First-principles data

Experiment gives Co (cubic close-packed (fcc), nanocrystalline, Fm-3m) an ordered moment of 1.8 μB (film, 21.6 nm, for Co, 300 K, SQUID magnetometry). At the LDA (VWN) level, cobalt in Fm-3m shows an electronic density of states near the Fermi level (within about 0.2 eV) of 1.208 states/eV per atom, a Fermi velocity averaged over the Fermi surface of 3.604 10⁵ m/s, a degree of spin polarisation around EF of -73.87 % and a maximum atom-resolved spin moment of 1.665 μB.

When CoFe (Pm-3m) is measured, the ordered moment is 2.9 μB (for Fe). According to r2SCAN, B2 CoFe in Pm-3m has an electronic density of states near the Fermi level (within about 0.2 eV) of 0.358 states/eV per atom, a degree of spin polarisation around EF of -28.36 % and a maximum atom-resolved spin moment of 3.022 μB.

At the PBE level, MnRhNiSi in F-43m shows an electronic density of states near the Fermi level (within about 0.2 eV) of 0.781 states/eV per atom, a Fermi velocity averaged over the Fermi surface of 3.566 10⁵ m/s, a degree of spin polarisation around EF of -33.31 % and a maximum atom-resolved spin moment of 3.378 μB.

According to PBEsol, WNbCSi in R3m (+3.6% biaxial strain in the (0001) plane, other dimensions held) has an electronic density of states near the Fermi level (within about 0.2 eV) of 0.784 states/eV per atom, a Fermi velocity averaged over the Fermi surface of 3.786 10⁵ m/s, a ΔE vs. the undeformed cell of 44.58 meV per atom and an avg. in-plane stress (+ = tension) of 13.88 GPa.

In the lab, HgSe (F-43m) shows a shear modulus of 14.8 GPa (isotropic average of measured elastic constants). According to PBEsol, rock-salt mercury selenide has an electronic density of states near the Fermi level (within about 0.2 eV) of 0.509 states/eV per atom, a Fermi velocity averaged over the Fermi surface of 6.925 10⁵ m/s, a GH of 22.36 GPa, a polycrystalline Young's modulus (Hill) of 60.88 GPa, a C11 of 109.2 GPa and a C12 of 54.97 GPa.

According to LDA, BaSb2 in C2/m (remark: doubtful) has an electronic density of states near the Fermi level (within about 0.2 eV) of 0.244 states/eV per atom.

At the LDA level, ZrTi2TaVN5 in Imm2 (-4.5% uniaxial deformation along [001]) shows an electronic density of states near the Fermi level (within about 0.2 eV) of 0.586 states/eV per atom and a maximum atom-resolved spin moment of 0.000 μB.

According to RPBE, antimony in Im-3m has an electronic density of states near the Fermi level (within about 0.2 eV) of 0.649 states/eV per atom and a Fermi velocity averaged over the Fermi surface of 13.81 10⁵ m/s.

According to PBEsol, MoTiTe4 in P4/mmm (+1.5% isotropic strain within the (001) plane) has an electronic density of states near the Fermi level (within about 0.2 eV) of 1.081 states/eV per atom, a degree of spin polarisation around EF of 8.02 %, a maximum atom-resolved spin moment of 1.295 μB, a ΔE vs. the undeformed cell of 2.485 meV per atom and an avg. in-plane stress (+ = tension) of 1.279 GPa.

As measured, Fe (Im-3m) has a shear modulus of 81.6 GPa (293 K, soft) and a Young's modulus of 210 GPa (99% Fe). At the PBEsol level, Fe in Fm-3m shows an electronic density of states near the Fermi level (within about 0.2 eV) of 1.617 states/eV per atom, a Fermi velocity averaged over the Fermi surface of 3.797 10⁵ m/s, a degree of spin polarisation around EF of -7.41 %, a GH of 193.8 GPa, a polycrystalline Young's modulus (Hill) of 482.1 GPa and a C11 of 471.8 GPa.

At the LDA level, Sr2TiZrSe6 in P4/mmm shows an electronic density of states near the Fermi level (within about 0.2 eV) of 0.272 states/eV per atom.

According to r2SCAN+rVV10, tungsten disulfide in P-3m1 (at a pressure of 3 GPa) has an electronic density of states near the Fermi level (within about 0.2 eV) of 0.353 states/eV per atom and a Fermi velocity averaged over the Fermi surface of 4.745 10⁵ m/s.

At the PBE level, NiGe in F-43m shows an electronic density of states near the Fermi level (within about 0.2 eV) of 0.545 states/eV per atom, a Fermi velocity averaged over the Fermi surface of 7.597 10⁵ m/s and a ΔE relative to Pnma of 578.9 meV per atom.

According to PW91, rock-salt scandium nitride ([110], [001] shear strain component = +1.12%) has an electronic density of states near the Fermi level (within about 0.2 eV) of 0.022 states/eV per atom, a ΔE vs. the undeformed cell of 0.760 meV per atom and a shear stress τ of 1.881 GPa.

At the PBE level, Zr4InAlC2 in P-6m2 shows an electronic density of states near the Fermi level (within about 0.2 eV) of 0.317 states/eV per atom.

At the revPBE level, ordered Zr0.5Ti0.5N in R-3m shows an electronic density of states near the Fermi level (within about 0.2 eV) of 0.414 states/eV per atom and a Fermi velocity averaged over the Fermi surface of 6.491 10⁵ m/s.

At the PBEsol level, ZrTi3Si3Ge in Pm (-3% isotropic strain within the (001) plane) shows an electronic density of states near the Fermi level (within about 0.2 eV) of 0.378 states/eV per atom and an avg. in-plane stress (+ = tension) of -8.509 GPa.

At the r2SCAN level, RhCo in R-3m (+3% isotropic strain within the (0001) plane) shows an electronic density of states near the Fermi level (within about 0.2 eV) of 0.933 states/eV per atom, a Fermi velocity averaged over the Fermi surface of 4.590 10⁵ m/s, a degree of spin polarisation around EF of -57.64 % and a maximum atom-resolved spin moment of 2.189 μB.

According to LDA, Cu2NBr in C2 has an electronic density of states near the Fermi level (within about 0.2 eV) of 0.536 states/eV per atom and a Fermi velocity averaged over the Fermi surface of 4.739 10⁵ m/s.

At the PBEsol level, RuCoSi2 in P2_1 shows an electronic density of states near the Fermi level (within about 0.2 eV) of 0.598 states/eV per atom, a degree of spin polarisation around EF of -12.54 % and a maximum atom-resolved spin moment of 0.555 μB.

According to PBE, MgAlCH in P4/mmm (-0.75% uniaxial deformation along [110]) has an electronic density of states near the Fermi level (within about 0.2 eV) of 0.104 states/eV per atom.

At the PBE level, B2 MgAg in Pm-3m ([110] axis strained by +3%, remaining dimensions unchanged) shows an electronic density of states near the Fermi level (within about 0.2 eV) of 0.288 states/eV per atom, a Fermi velocity averaged over the Fermi surface of 12.56 10⁵ m/s, a ΔE vs. the undeformed cell of 6.031 meV per atom and a stress along the uniaxial loading direction (positive for tension) of 3.318 GPa.

According to r2SCAN, tin in R-3m has an electronic density of states near the Fermi level (within about 0.2 eV) of 0.481 states/eV per atom.

According to PBEsol, W2IrPt in Pmm2 has an electronic density of states near the Fermi level (within about 0.2 eV) of 0.475 states/eV per atom and a Fermi velocity averaged over the Fermi surface of 5.514 10⁵ m/s.